First-principles data

Compound  Symmetry  System  Method  Remark  Result  experimental value
In2Al2P3As  P3m1  -  r2SCAN  -  formation energy -0.50 eV/atom  -
SnAlLa  P-6m2, hexagonal  -  PBEsol  doubtful  mean magnitude of the group velocity on the Fermi surface 3.767 10⁵ m/s  -
ordered Al<sub>0.25</sub>Ga<sub>0.75</sub>Sb  P-43m, cubic  -  PET-OMat-S (machine-learned potential)  -  volume 30.1 Å³/atom  -
Mo3P  Pm-3n  -  r2SCAN+SOC  -  volume 14.3 Å³/atom  Mo3P (I-42m): volume = 14.46 Å³/atom (173 K, diffraction)
Zr2GaC  R3m  -  HSE06  -  theoretical E<sub>gap</sub> 0.00 eV  -
Ti3Si4  I4/mmm  -  PBEsol+DMFT  -  maximum dynamically screened moment of a d shell in the paramagnetic state 0.205 μ_B; instantaneous d-shell moment (maximum over sites) 1.650 μ_B; quasiparticle mass enhancement factor m*/m<sub>b</sub> 1.165  -
Al<sub>4</sub>GaP<sub>2</sub>As<sub>3</sub>  I-4m2, tetragonal  +1.5% uniaxial strain along [110]  HISS  -  theoretical E<sub>gap</sub> 2.38 eV  -
LiMgInO3  Imm2  -  PBEsol  -  G<sub>Hill</sub> 82.52 GPa; aggregate Young's modulus Y (VRH) 205.1 GPa; Poisson's ratio ν<sub>H</sub> in the Hill approximation 0.243; aggregate compressional wave velocity V<sub>P</sub> 6.797 km s⁻¹; transverse sound velocity v<sub>t</sub> of the polycrystalline aggregate 3.961 km s⁻¹  -
TaCu<sub>3</sub>S<sub>2</sub>Te<sub>2</sub>  Cmm2, orthorhombic  at 4 GPa  PBEsol  without LO-TO splitting  top zone-centre optical mode 400 cm^-1  -
Co<sub>2</sub>ZrSb<sub>2</sub>  I4/mmm, tetragonal  -  BLYP  -  formation energy 0.04 eV/atom  -
HgMnS<sub>2</sub>  Pmc2<sub>1</sub>, orthorhombic  -  HSE03  not the ground state  magnetic moment 1.25 Bohr magnetons per atom  -
NiFe<sub>2</sub>Mn  I4/mmm, tetragonal  +1% biaxial strain in the (001) plane  PET-OMat-S (machine-learned potential)  -  lowest ω<sub>opt</sub>(Γ) (< 0 if imaginary) 192.9 cm^-1  -
WMo<sub>2</sub>Cr<sub>3</sub>B<sub>6</sub>  C2, monoclinic  -  HSE06  -  volume 9.2 Å³/atom  -
Ga<sub>2</sub>CuAgO<sub>4</sub>  P-6m2, hexagonal  -  PBEsol  doubtful  relative permittivity ε<sub>r</sub> (electronic contribution, averaged over directions) 6.129; directionally averaged long-wavelength refractive index 2.476  -
Si7C  Amm2  -1% biaxial strain in the (010) plane  MS0  -  mean density of states in a window of roughly ±0.2 eV centred on E<sub>F</sub> 0.051 states/eV per atom  -
RhPt  R-3m, rhombohedral  -  BLYP  -  mean density of states in a window of roughly ±0.2 eV centred on E<sub>F</sub> 2.001 states/eV per atom; mean magnitude of the group velocity on the Fermi surface 3.684 10⁵ m/s  -
CuGdO<sub>2</sub>  P6<sub>3</sub>/mmc, hexagonal  at 4.5 GPa  HSE06  -  largest local magnetic moment (spin contribution) 6.928 μ_B  -
Hf4Fe  I4/m  at 6 GPa  PBEsol  -  volume 18.0 Å³/atom  -
GaIn<sub>3</sub>Ca<sub>2</sub>Te<sub>8</sub>  Pm, monoclinic  +3.6% biaxial strain in the (010) plane  PET-OMat-S (machine-learned potential)  without LO-TO splitting  top zone-centre optical mode 195 cm^-1  -
ordered ZnSe<sub>0.4</sub>Te<sub>0.6</sub>  R3m, rhombohedral  -  LDA  -  CBM effective mass 0.09 mₑ  -
TiSiTa<sub>2</sub>C<sub>4</sub>  P2/m, monoclinic  -  PBEsol+DMFT  -  maximum dynamically screened moment of a d shell in the paramagnetic state 0.000 μ_B; instantaneous d-shell moment (maximum over sites) 1.488 μ_B; quasiparticle mass enhancement factor m*/m<sub>b</sub> 1.020  -
Mg<sub>6</sub>Ni<sub>3</sub>RhCo<sub>2</sub>  Immm, orthorhombic  +1% biaxial strain in the (001) plane  HSE06  -  mean density of states in a window of roughly ±0.4 eV centred on E<sub>F</sub> 0.363 states/eV per atom; energy relative to the unstrained structure 1.528 meV atom⁻¹; mean in-plane stress σ<sub>∥</sub> (positive = tensile) 1.926 GPa  -
Sr<sub>3</sub>N<sub>2</sub>  C2/m, monoclinic  -  PET-OMat-S (machine-learned potential)  -  volume 22.4 Å³/atom  -
BiTi<sub>2</sub>SbAs<sub>2</sub>  Cm, monoclinic  -  r2SCAN  -  volume 19.9 Å³/atom  -